Computed values

crystal & space group & system & theory & remark & result & measured \\
\hline
CrPt$_3$Se$_8$ & No. 12 & - & OFR2 & - & computed energy band gap 0.00 eV & - \\
magnesium nitride (Mg$_3$N$_2$) & No. 164 & biaxially strained by +3% in the (11$\bar{2}$0) plane & HSE06 & - & conduction-band effective mass 0.19 m_e & - \\
Nb$_2$MnCu$_9$ & No. 123 & same cell size and shape as Nb$_2$MnPt$_9$ & r²SCAN & - & total magnetic moment per atom 0.72 μB per atom & - \\
GeN & No. 58 & - & GGA-PBEsol & - & volume 14.6 Å3/atom & - \\
LaBi & Pm-3m & - & MS0 & - & computed energy band gap 0.00 eV & LaBi (NaCl type, Fm-3m): band gap 0 eV (a metal, no gap) \\
Rh$_2$NiCuAl$_4$ & No. 38 & under an applied pressure of 5 GPa & r²SCAN-L & - & density of electronic states g(E) within roughly 0.2 eV on either side of the Fermi level 0.377 states/eV per atom & - \\
Ti4PbSiN2 & P2/m & - & PET-OMAD-S (machine-learned potential) & - & bulk elastic modulus 148 GPa & - \\
SnTe & I4/mmm & - & r²SCAN & - & cell parameter a 4.527 angstrom; c lattice constant 13.37 angstrom; ρ 5.970 g/cm³; average distance from each atom to its closest neighbor 2.918 angstrom; minimum nearest-neighbour distance for Sn 2.918 angstrom & SnTe (β, cubic, Fm-3m): density 6.445 g/cm³ \\
VPt$_3$Se$_4$Te$_4$ & No. 156 & ferromagnetic & LDA & - & total magnetic moment per atom 0.11 μB per atom & - \\
lead metavanadate (PbV$_2$O$_6$) & No. 162 & - & HSE06 & - & computed direct gap E$_g$,dir 1.581 eV & PbV2O6 (Pnma): band gap 2.6 eV \\
β-O & R-3m & - & vdW-DF-C09 & - & total magnetic moment per atom 1.00 μB per atom & - \\
Sc$_2$MnCo$_3$ & No. 65 & - & GGA-PBEsol & - & density of electronic states g(E) within roughly 0.2 eV on either side of the Fermi level 0.461 states/eV per atom; spin polarization near E$_F$ 50.40 %; maximum atom-resolved spin moment 2.950 μB & - \\
Pt$_5$PdS$_{12}$ & No. 12 & ε_[100] = +1.6%, uniaxial & rev-vdW-DF2 & - & directional harmonic mean hole mass ⟨1/m$_h$*⟩⁻¹ 1.380 m_e; E(ε) − E(0) 2.129 meV atom⁻¹; uniaxial stress (tension positive) 2.247 GPa & - \\
RbZnP & P-6m2 & - & r²SCAN & - & bulk elastic modulus 40 GPa & - \\
Ba6Tc2N6O & R-3 & - & PET-OMat-S (machine-learned potential) & - & volume 22.6 Å3/atom & - \\
Mn$_2$FePtPd$_2$ & No. 99 & ε_[110] = +1.5%, uniaxial & LDA (VWN) & not the ground state & density of electronic states g(E) within roughly 0.2 eV on either side of the Fermi level 0.687 states/eV per atom; spin polarization near E$_F$ -56.09 %; maximum atom-resolved spin moment 3.865 μB & - \\
Ge4SSe2Te & P4/mmm & - & GGA-PBEsol & without LO-TO splitting & top zone-centre optical mode 187 1/cm & - \\
RbKLu$_2$P$_2$O & No. 107 & - & r²SCAN & - & ρ 5.284 g/cm³; average distance from each atom to its closest neighbor 2.675 angstrom; cell parameter a 4.516 angstrom; c lattice constant 17.03 angstrom; mean Lu-site bond distance (CN = 2) 2.258 angstrom & - \\
B$_4$N$_2$PSb & No. 8 & under biaxial strain of -3% in the (100) plane, other dimensions fixed & LDA & - & density of electronic states g(E) within roughly 0.2 eV on either side of the Fermi level 0.110 states/eV per atom & - \\
Mg$_6$Si$_2$NF & No. 225 & biaxially strained by -0.8% in the (111) plane & HSE06 & - & volume 15.3 Å3/atom & - \\
Ca$_2$BiI & No. 156 & - & LDA & without LO-TO splitting & top zone-centre optical mode 215 1/cm & - \\
ordered MgSn$_{0.5}$Si$_{0.5}$N$_2$ & No. 121 & - & GGA-PBEsol & - & directional harmonic mean hole mass ⟨1/m$_h$*⟩⁻¹ 1.435 m_e; G$_{Hill}$ 78.92 GPa; VRH Young's modulus 203.1 GPa; elastic tensor component C$_{11}$ 213.4 GPa; elastic tensor component C$_{12}$ 149.7 GPa & - \\
PS$_2$ & No. 12 & - & B3PW91 & - & computed energy band gap 1.78 eV & - \\
Ti$_5$Co$_4$Al & No. 123 & - & PET-OMat-S (machine-learned potential) & - & G$_{Hill}$ 50.98 GPa; VRH Young's modulus 136.6 GPa; elastic tensor component C$_{11}$ 197.9 GPa; elastic tensor component C$_{12}$ 97.27 GPa; elastic tensor component C$_{13}$ 124.9 GPa; elastic tensor component C$_{33}$ 190.0 GPa & - \\
BaBi2O6 & C2/c & - & r²SCAN & - & conduction-band effective mass 0.46 m_e & - \\
Ti$_2$FePt$_9$ & No. 123 & - & r²SCAN & not the ground state & density of electronic states g(E) within roughly 0.4 eV on either side of the Fermi level 0.555 states/eV per atom; spin polarization near E$_F$ -28.31 %; G$_{Hill}$ 108.1 GPa; VRH Young's modulus 284.1 GPa; elastic tensor component C$_{11}$ 359.0 GPa; elastic tensor component C$_{12}$ 202.9 GPa & - \\
Fe$_2$Pt$_3$Ni$_7$ & No. 12 & - & SevenNet-l3i5 (machine-learned potential) & - & wavenumber of the lowest-lying optical phonon at the Brillouin zone centre (negative if imaginary) 48.43 1/cm & - \\
ordered Mg$_{0.5}$Zn$_{0.5}$S$_{0.5}$Se$_{0.5}$ & No. 6 & biaxially strained by +1.6% in the (001) plane & N12 & - & computed direct gap E$_g$,dir 2.173 eV & - \\
MoCr$_3$B$_4$ & No. 6 & - & RPA@PBEsol & doubtful: it includes the strain energy of another functional's geometry & formation energy from the elements -0.45 eV atom⁻¹ & - \\
CdSnZn$_2$Te$_4$ & No. 12 & - & BLYP & - & computed energy band gap 0.00 eV & - \\
GaAl$_5$N$_5$Sb & No. 156 & - & r²SCAN+rVV10 & - & volume 13.1 Å3/atom & - \\
Cr6IrRh & Pm-3 & +2% biaxial strain in the (001) plane & r²SCAN & - & volume 12.4 Å3/atom & - \\